DFT results

MEAM (force field) gives orthorhombic TiNi3 in Pmmn a volume per atom of 12.1 A^3/atom. Experiment gives TiNi3 (P63/mmc) a volume of 11.67 Å³/atom (diffraction).